HoScO3 (Pnma): theory against experiment

Volume. Calculations give 12 Å³/atom with r²SCAN+rVV10, 12.09 Å³/atom with HSE06, 12.1 Å³/atom with r²SCAN and 12.38 Å³/atom with GGA-PBE. In the lab it is 12.26 Å³/atom (diffraction).